Calculated properties

GeSe2Sn [Pmn2_1] was studied in B3LYP, where its computed VBM–CBM gap equals 1.4 eV.

A neutral Ru vacancy in RuAl [R-3m] (under +1% of biaxial strain in the (111) plane, 32-atom cell) was studied in DFT (PBE), where its average DOS within approximately ±0.4 eV of the Fermi level equals 0.732 states/eV per atom.

Within MACE-MPA-0 (machine-learned potential), Hg2Mg3O6Zn [C2] is found to have a compression modulus of 96 GPa.

Within r²SCAN+rVV10, a neutral Si vacancy (V(Si)) (site 7 of 9) in GeSi9 [Cm] (30-atom cell) (remark: doubtful: the moment doesn't fit the electron count, so bands are partly filled on this k-mesh) is found to have a net spin magnetisation per cell of 1.705 Bohr magnetons and a largest local magnetic moment (spin contribution) of 0.169 Bohr magnetons.

Within DFT (PBEsol), the (11-20) surface of YScInN3 [P3m1] (8.3 Å film) is found to have an ionization energy of 3.6 eV.

Al4Li9 [P-1] was studied in DFT (PBEsol), where its lattice parameter a equals 4.437 Å, its lattice constant b equals 5.341 Å, its unit cell dimension c equals 9.538 Å, its volumetric mass density equals 1.334 g/cm^3, its mean nearest-neighbour (NN) spacing equals 2.683 Å and its shortest nearest-neighbor distance equals 2.675 Å.

CsCl-type nickel monoaluminide(1 1 0) surface (12.3 Å film) was studied in DFT (PBE), where its mean nearest-neighbour (NN) spacing equals 2.476 Å, its film thickness (nucleus to nucleus) equals 10.41 Å and its shortest nearest-neighbor distance equals 2.421 Å.

Within DFT-LDA, NiPdSi2(0 1 0) surface [P2_1/m] (10.1 Å film) is found to have a work function φ of 5.0 eV.

A 2D sheet of Se2SnZn [R3m] (2 layers) was studied in PBE+D3(BJ) (remark: doubtful), where its ionization energy equals 6.1 eV.

Within DFT (PBE), a Pb substitutional on Bi (Pb(Bi)) in a sheet of BiSbSeTe2 (1 in 4) (remark: doubtful: the moment doesn't fit the electron count, so bands are partly filled on this k-mesh) is found to have a net spin magnetisation per cell of 0.819 Bohr magnetons and a largest local magnetic moment (spin contribution) of 0.071 Bohr magnetons.

InAlPAs [R3m] was studied in PET-MAD-S 1.6 (machine-learned potential), where its formation energy equals -0.5 eV atom⁻¹.

CoGeNiSi(0 1 0) surface [Pmn2_1] (15.8 Å film) was studied in DFT (PBE), where its work function φ equals 4.7 eV.

Within rev-vdW-DF2, AlCl2CrO2 [Pmm2] is found to have a lattice parameter a of 3.160 Å, a lattice constant b of 3.770 Å, a unit cell dimension c of 7.746 Å, a volumetric mass density of 3.272 g/cm^3, a mean nearest-neighbour (NN) spacing of 2.062 Å and a mean spacing of neighbouring layers of 7.746 Å.

Within r2SCAN meta-GGA, AgTaS3 [Cmcm] is found to have an average DOS within approximately ±0.4 eV of the Fermi level of 0.048 states/eV per atom.

Within DFT (PBE), the (11-20) surface of RuIr [P-6m2] (8.1 Å film) (remark: doubtful: it includes the strain energy of another functional's geometry) is found to have a specific surface energy of 3.3 J/m2.

Neutral Mo on the Se site (Mo(Se)) in a sheet of MoSSe (36-atom cell) was studied in DFT (PBEsol) (remark: doubtful), where its ionization energy equals 5.3 eV.

A film, in (100) orientation, of vanadium(IV) oxide (VO2) (about 9 Å thick) was studied in RPBE, where its work function φ equals 5.8 eV.

CdMnO7V2 [C2] was studied in DFT (PBE), where its electron effective mass equals 1.99 m_0.

Within PBE+D3, a (1 0 0) slab of cadmium(II) oxide (CdO) [P4_2/mnm] (12.2 Å film) (remark: doubtful: it includes the strain energy of another functional's geometry) is found to have a specific surface energy of 0.8 J/m2. Experimentally, CdO (Fm-3m) has a mean surface energy of 0.5 J/m² (rough surface enthalpy from heat of dissolution of powder, heat of solution calorimetry).

Within DFT (PBEsol), a Hf substitutional on Si (Hf(Si)) in willemite-II trisilicon tetranitride (1 in 12) is found to have a lattice parameter a of 6.542 Å, an average of the 4 shortest interatomic distances from the doping site of 2.013 Å and a lattice volume change on a per-atom basis of 4.018 %.

BeCo2Ti(1 1 0) surface [Fm-3m] (5.9 Å film) was studied in DFT (PBE), where its specific surface energy equals 2.5 J/m2.

Within r²SCAN+D4, a neutral Ga vacancy (V(Ga)) in Al5GaN6 [P3m1] (48-atom cell) is found to have a net spin magnetisation per cell of 3 Bohr magnetons and a largest local magnetic moment (spin contribution) of 0.530 Bohr magnetons.

Within PBE0@PBE, CdZn5O6 [P3m1] is found to have a computed maximum gap around the Fermi energy of 2.548 eV and a computed ε(lowest unoccupied) − ε(highest occupied) of 2.548 eV.

A 2D sheet of vanadium(IV) selenide (VSe2) [P-3m1] (1 layer) was studied in PBE+D3(BJ) (remark: not the ground state), where its work function φ equals 5.0 eV. As measured, VSe2 (P-3m1) has a work function of 5 eV (film, 1 layer, 300 K, synchrotron photoemission).